MoRh6Zn in P4/mmm / DFT-r2SCAN / energy width ΔE of the hyperbolic window 0.00 eV / mean interband ε″ (800–2500 nm) 73
AgGaTe<sub>2</sub> (silver gallium ditelluride) in P2<sub>1</sub>/c, no. 14 / r²SCAN+rVV10 / average volume per atom 29.4 A^3/atom; vs experiment: AgGaTe2 (I-42d): volume = 29.51 Å³/atom (diffraction)
K2HgZn3F12 in C2/m / DFT-r2SCAN / magnetisation μ<sub>0M</sub> 0.075 T / DOS spin polarization at E<sub>F</sub> -57 %
Ta2NbRu in P4/mmm / DFT-r2SCAN / number of electrons in occupied 5d states per Ta atom 3.8 / tantalum 5d band centre (filled states only, Fermi level at zero) -2.43 eV / number of electrons in occupied 4d states per Nb atom 4.4 / niobium 4d band centre (filled states only, Fermi level at zero) -2.04 eV / number of electrons in occupied 4d states per Ru atom 7.2 / ruthenium 4d band centre (filled states only, Fermi level at zero) -3.03 eV
AlTa<sub>3</sub>C<sub>2</sub> MAX phase / DFT-r2SCAN / density of electronic states at ε<sub>F</sub> 0.071 per eV per atom
B2 AlIr in Pm-3m, no. 221 / DFT-r2SCAN / modulus of elasticity in shear 131 GPa / modulus of elasticity in tension 335 GPa / Poisson ratio (ν) 0.28 / mass density 13.6 g/cc / inverse volume compressibility 252 GPa / A<sub>U</sub> 0.06; vs experiment: density = 13.709 g/cm³ (X-ray)
IrNdGe<sub>2</sub> in Immm, no. 71 / DFT-r2SCAN (remark: metallic, and in good metals electrons carry most of the heat) / B/G 1.98 / longitudinal sound velocity 4.58 km s⁻¹ / transverse elastic wave velocity v<sub>t</sub> 2.52 km s⁻¹ / average acoustic velocity 2.81 km s⁻¹ / Debye temperature (Θ<sub>D</sub>) 309 K / amorphous limit of the lattice thermal conductivity 0.73 W m⁻¹ K⁻¹
Ca<sub>2</sub>YbB<sub>2</sub>O<sub>6</sub> in C2/m, no. 12 / DFT-r2SCAN / number of electrons in occupied 2p states per O atom 5.0 / oxygen 2p band centre (filled states only, Fermi level at zero) -7.02 eV
Sn<sub>2</sub>IrSrGe in I4mm, no. 107 / DFT-r2SCAN / perceptual lightness L* 77 / color coordinate a* 4 / color parameter b* -1 / CIELAB chroma C* 4
Pd3Au2Ge in Cmmm / DFT-r2SCAN / number of electrons in occupied 4d states per Pd atom 9.4 / palladium 4d band centre (filled states only, Fermi level at zero) -3.05 eV / number of electrons in occupied 5d states per Au atom 9.7 / gold 5d band centre (filled states only, Fermi level at zero) -4.20 eV / number of electrons in occupied 4s states per Ge atom 1.4 / germanium 4s band centre (filled states only, Fermi level at zero) -9.50 eV
FeYCsS<sub>3</sub> in P2<sub>1</sub>/m, no. 11 / r²SCAN+rVV10 / number of electrons in occupied 5p states per Cs atom 6.0 / centroid of the occupied Cs 5p PDOS (E<sub>VBM</sub> = 0) -8.98 eV / number of electrons in occupied 4d states per Y atom 1.8 / number of electrons in occupied 3d states per Fe atom 6.5 / centroid of the occupied Fe 3d PDOS (E<sub>VBM</sub> = 0) -3.39 eV / number of electrons in occupied 3p states per S atom 4.9
AmRbI<sub>6</sub> in P-1, no. 2 / r²SCAN+rVV10 / absolute local spin moment on Am including SOC 5.89 Bohr magnetons / total spin magnetization with SOC 5.90 μB per formula unit
SnMnRb<sub>2</sub>O<sub>4</sub> in I-4, no. 82 / r²SCAN+U shifted to the HSE06 gap / ordinary refractive index at 589 nm 1.85 / n<sub>c</sub>(589 nm) 1.86
GaPd<sub>2</sub>Ba<sub>2</sub> in R-3m, no. 166 / r²SCAN+rVV10 / number of electrons in occupied 4p states per Ga atom 2.4 / gallium 4p band centre (filled states only, Fermi level at zero) -2.80 eV
NbFeMg<sub>2</sub>O<sub>6</sub> in R3, no. 146 / r²SCAN+U / in-plane (ab) hole effective mass 3.4 m₀ / m<sub>h</sub>* along c 9.4 m₀
SrNiRh2Ga4 in R-3m / DFT-r2SCAN / elastic stiffness C11 189 GPa / elastic stiffness C12 87.9 GPa / elastic stiffness C13 48.6 GPa / elastic stiffness C33 115 GPa / elastic stiffness C44 40.6 GPa / elastic stiffness C14 -24.6 GPa